DFT results

Task: estimate the HSEsol result for Mn3Sm2Sb4S12 in C2/m, monoclinic (remark: 4f levels left out).
Answer: theoretical band gap 1.6 eV
Experiment gives it an optical gap of 1.5 eV.

Q: What does r²SCAN0 give for CdK3B5O10 in P2_1/c, monoclinic?
A: The volume per atom is 13 Å³ per atom.
In the lab, it shows a volume of 13.75 Å³/atom (296 K, diffraction).

Q: What does r²SCAN0 give for SmScO3 in Pnma?
A: The elastic stiffness coefficient c33 is 315 GPa, the elastic stiffness coefficient c44 is 94.1 GPa and the elastic stiffness coefficient c66 is 115 GPa.

Task: estimate the rev-vdW-DF2 result for GaP (gallium phosphide).
Answer: volume per atom 21 Å³ per atom
As measured, it has a volume of 20.24 Å³/atom (diffraction).

Task: estimate the r²SCAN0 result for rutile GeO2 in P4_2/mnm, tetragonal.
Answer: elastic stiffness coefficient c33 654 GPa, elastic stiffness coefficient c44 175 GPa and elastic stiffness coefficient c66 285 GPa
As measured, it has a C33 of 599.4 GPa (rutile structure, 298 K), a C44 of 161.5 GPa (single crystal, ultrasonics) and a C66 of 258.4 GPa (single crystal, ultrasonics).

Task: estimate the vdW-DF-cx result for rock-salt MnO in Fm-3m, cubic (remark: the mean of the levels into which its lower symmetry splits it).
Answer: TO phonon wavenumber at the Brillouin zone centre 167 1/cm
In experiments on MnO (Fm-3m), the zone-centre TO phonon is 262 cm⁻¹ (infrared reflectivity oscillator fit).

Task: estimate the r²SCAN+rVV10 result for orthorhombic Ca2Ge.
Answer: volume per atom 27 Å³ per atom
Experimentally, Ca2Ge (P63mc) has a volume of 31.39 Å³/atom (diffraction).

Q: What does BEEF-vdW give for LaNiC2 (lanthanum nickel carbide) in Amm2, orthorhombic?
A: The volume per atom is 14 Å³ per atom.

Q: What does HSEsol give for rock-salt PbTe in Fm-3m, cubic?
A: The theoretical band gap is 1.0 eV.
In experiments on it, the band gap is 0.32 eV (rock salt, 300 K, earlier experiment).

Q: What does r²SCAN+rVV10 give for hexagonal YSi2?
A: The volume per atom is 19 Å³ per atom.
Measurements on it find a volume of 17.71 Å³/atom (diffraction).

Task: estimate the DFT-PBEsol result for grossite (Al4CaO7).
Answer: heat of formation -3.1 eV per atom
As measured, it has a formation enthalpy of -4007 kJ/mol (298 K, alkali borate solution calorimetry at 1063 K).

Q: What does rev-vdW-DF2 give for orthorhombic InLaO3 in Pnma, orthorhombic?
A: The heat of formation is -2.7 eV per atom.

Task: estimate the DFT-r2SCAN result for LiN3 (lithium nitride) in C2/m, monoclinic.
Answer: heat of formation -0.2 eV per atom
In the lab, it shows a formation enthalpy of 10.8 kJ/mol (298 K).

Task: estimate the rVV10 result for InSb2S4Cl in C2/m, monoclinic.
Answer: theoretical direct gap E_g^dir 1.48 eV
In experiments on InSb2S4Cl (C2/m), the band gap is 1.8 eV (UV-vis diffuse reflectance).

Q: What does vdW-DF-cx give for CdSb-type ZnSb?
A: The bulk modulus B is 55 GPa.
Experiment gives it a bulk modulus of 54.75 GPa (single crystal, 300 K, Hill average of ultrasonic elastic constants).

Task: estimate the B3LYP result for hexagonal CrH.
Answer: heat of formation 0.1 eV per atom
In the lab, it shows a formation enthalpy of -6 kJ/mol, or -0.031 eV/atom (298 to 423 K).